Computed values

* RbMgBiBr6 in P312, at the lattice parameters of CsMgBiBr6: DFT (PBEsol) wavenumber of the lowest-lying optical phonon at the Brillouin zone centre (negative if imaginary) 29.32 cm⁻¹
* Na3AsSe4 in I-43m: DFT (PBEsol) wavenumber of the lowest-lying optical phonon at the Brillouin zone centre (negative if imaginary) 52.38 cm⁻¹
* NaCl-type GaTe, under biaxial strain of +2.25% in the (001) plane, other dimensions fixed: DFT-LDA wavenumber of the lowest-lying optical phonon at the Brillouin zone centre (negative if imaginary) 54.17 cm⁻¹
* Ru2CoCu in R-3m: PET-OMat-S (machine-learned potential) wavenumber of the lowest-lying optical phonon at the Brillouin zone centre (negative if imaginary) 91.04 cm⁻¹
* Sr5CaAg4Zn2 in C2/m, at 2 gigapascals: r2SCAN meta-GGA wavenumber of the lowest-lying optical phonon at the Brillouin zone centre (negative if imaginary) 34.26 cm⁻¹
* hcp Al in P63/mmc: SevenNet-0 (machine-learned potential) wavenumber of the lowest-lying optical phonon at the Brillouin zone centre (negative if imaginary) 123.1 cm⁻¹
* Si5C2Ge3 in R3m, at 4 gigapascals: MACE-MPA-0 (machine-learned potential) (remark: doubtful: it relaxed to a cell whose proportions differ from the given one's by over 8%) wavenumber of the lowest-lying optical phonon at the Brillouin zone centre (negative if imaginary) 42.26 cm⁻¹
* MoGeO2 in R-3m, ε_[11-20] = -2%, uniaxial: r2SCAN meta-GGA wavenumber of the lowest-lying optical phonon at the Brillouin zone centre (negative if imaginary) 80.78 cm⁻¹
* Mo2C in R-3m: r2SCAN meta-GGA wavenumber of the lowest-lying optical phonon at the Brillouin zone centre (negative if imaginary) 153.4 cm⁻¹, ab-plane electron-phonon resistivity at 300 K 12.82 uOhm cm, phonon-limited electrical resistivity ρ_c at 300 K 18.82 uOhm cm, e-ph coupling constant 0.504, conduction-electron mean free path at 300 K 6.005 nm [experimental value: Mo2C (Pbcn): electron–phonon coupling constant 0.51 (polycrystal, by McMillan's formula, inverted McMillan formula); Mo2C (hexagonal, P63/mmc): resistivity 71 μΩ cm, resistivity 41 μΩ cm (single crystal, along c, approximate, annealed at 2200 C for 4 h)]
* BaCaSr4In2O2 in I4/mmm: DFT (PBEsol) wavenumber of the lowest-lying optical phonon at the Brillouin zone centre (negative if imaginary) 14.27 cm⁻¹
* NbIrCo2 in P4/mmm, +1.6% biaxial strain in the (110) plane: DFT (PBEsol) wavenumber of the lowest-lying optical phonon at the Brillouin zone centre (negative if imaginary) 139.6 cm⁻¹, e-ph coupling constant 0.239, conduction-electron mean free path at 300 K 9.481 nm
* Cu2Ga3 in P-3m1: r2SCAN meta-GGA wavenumber of the lowest-lying optical phonon at the Brillouin zone centre (negative if imaginary) 85.51 cm⁻¹
* Ag2GeTe2S in Cmc21: DFT-LDA wavenumber of the lowest-lying optical phonon at the Brillouin zone centre (negative if imaginary) 27.25 cm⁻¹
* NbPtAg4 in F-43m, at the lattice parameters of NbPtCu4: PET-OMat-S (machine-learned potential) wavenumber of the lowest-lying optical phonon at the Brillouin zone centre (negative if imaginary) -63.05 cm⁻¹
* Sc6Ag4AlIn in I4/mmm: DFT (PBEsol) wavenumber of the lowest-lying optical phonon at the Brillouin zone centre (negative if imaginary) 46.66 cm⁻¹
* Mg6ZnO7 in R-3m: PET-OMat-S (machine-learned potential) wavenumber of the lowest-lying optical phonon at the Brillouin zone centre (negative if imaginary) 85.29 cm⁻¹, directionally averaged lattice thermal conductivity κ_L at 300 K 11.66 W/(m K), in-plane (⊥ c) lattice thermal conductivity at 300 K 13.68 W/(m K), c-axis κ_lat at 300 K 7.620 W/(m K), average lattice thermal conductivity of the isotopically pure crystal at 300 K 12.21 W/(m K)